At the PBEsol level, L12 AuCu₃ [Pm3̄m] shows a density of states within about 0.2 eV of the Fermi level of 0.285 states/eV per atom.

At the PBE level, the (112̄0) facet of Sn₂SiGe₃ [P3m1] (H-terminated 8.4 Å slab) (remark: doubtful: it includes the strain energy of another functional's geometry) shows a surface energy relative to the bulk and H2 molecules of 0.281 J/m².

At the PBE level, a 2D sheet of Bi₂Sb₃AsSe₂Te₇ shows a mean distance to the nearest neighbour of 2.951 Å, a height between the outermost atoms of 7.400 Å, a lattice constant a of 4.252 Å, a lattice constant b of 22.20 Å, a mean distance from Sb to its 6 nearest neighbours of 3.060 Å and a mean distance from As to its 6 nearest neighbours of 2.938 Å.

At the PBE level, Br substituting for Te in PtTe2 [P-3m1] (1 in 18) shows a density of states within about 0.4 eV of the Fermi level of 0.394 states/eV per atom.

At the vdW-DF-cx level, a neutral Cu vacancy (site 2 of 2) in Cu₆GaSn [P6̄m2] (vs. pure elements, 24 atoms/cell) (remark: doubtful: it includes the strain energy of another functional's geometry) shows a defect formation energy of 0.74 eV.

According to LDA, the (010) facet of ordered NiGe₀.₅Si₀.₅ [Pmc2₁] (11.2 Å thick film) has a mean distance to the nearest neighbour of 2.261 Å, a distance between the film's outermost nuclei of 9.770 Å and a shortest distance between two atoms of 2.193 Å.

According to SevenNet-0+D3(BJ) (machine-learned potential), a 2D sheet of monoclinic indium monoselenide (3-layer-thick film) has a cleavage energy of 0.50 J/m2.

According to LDA, a neutral Lu interstitial in La3LuO6 [Cm] (30-atom cell) has a largest shift of a host atom of 0.403 Å.

At the PBEsol level, Ga₂BAl₃As₆ [P31m] shows a bulk modulus of 78 GPa.

According to HSE06@PBE, neutral Se on the Te site in a sheet of ordered AlTe₀.₅Se₀.₅ (supercell of 36 atoms) has a calculated widest gap near the Fermi level of 2.551 eV and a calculated gap between filled and empty levels of 2.551 eV.

At the PBEsol level, the (112̄0) facet of silver bifluoride [R3̄m] (3.7 Å thick film) shows an electron affinity of 3.95 eV.

In experiments on BaZr0.5Sn0.5O3 (alloy, Pm-3m), the band gap is 4.2 eV (UV-vis diffuse reflectance at room temperature). According to HSE06, Ba2ZrSnO6 [P4/mmm] has a calculated band gap of 3.54 eV.